First-principles data

At the r2SCAN level, Au2GaAl3 (Pn-3m) shows an average volume per atom of 18.2 Å^3/atom.
According to r2SCAN, Na2LiSb (P63/mmc) has a calculated EP at the smallest direct gap of 3.87 eV and a calculated energy of the absorption threshold above the fundamental gap of 0.11 eV.
According to r2SCAN+rVV10, CsInO (C2/m) has a ρ_calc of 5.40 g cm⁻³, a formation energy with respect to competing phases of 24 meV/atom and a crystal binding energy relative to isolated atoms of 3.38 eV/atom.
At the r2SCAN, quasi-harmonic to first order level, Co2AlSi (Fm-3m) shows a r²SCAN orientation-averaged coefficient of linear thermal expansion at 300 K of 9.5 ppm/°C, a mean linear CTE (300–1000 K, r2SCAN) of 10.5 ppm/°C, a mode-averaged Grüneisen parameter at 300 K calculated with the r²SCAN functional of 1.85 and a r2SCAN thermal pressure coefficient at 300 K of 6.10 MPa/K.
At the r2SCAN level, KBa3Bi4O12 (Im-3m) shows a ΔHf of -1.83 eV/atom.
At the PBEsol level, YbIn2Te3 (I4/mmm) shows a Hubbard-I f-to-conduction-band excitation energy of 0.9 eV.
According to r2SCAN, NaSrP (Pnma) has a r2SCAN high-frequency relative permittivity of 6.71.
According to r2SCAN, BaGe5 (P6/mmm) has an average volume per atom of 22.9 Å^3/atom. When BaGe5 (Imma) is measured, the volume is 23.24 Å³/atom (293 K, diffraction).
According to HSE06, tetragonal double perovskite Sr2GaSbO6 has a calculated minimum direct energy gap of 3.31 eV, a ρ_calc of 6.32 g cm⁻³ and a formation energy with respect to competing phases of 13 meV/atom. Experiment gives Sr2GaSbO6 (I4/m) a density of 6.22 g/cm³ (tetragonal).
According to evGW0, MgCN2 (I-42d) has a calculated electronic band gap of 6.00 eV.
According to RPBE against the same structure, D022 NbNi3 (compare: structure) has a RPBE energy relative to the lower-energy structure reported for its trial of 7 meV/atom.
At the PBEsol level, Na2TeO4 (Pbam) (remark: without LO-TO splitting) shows a highest phonon wavenumber at q = 0 (without LO–TO splitting) of 770 1/cm.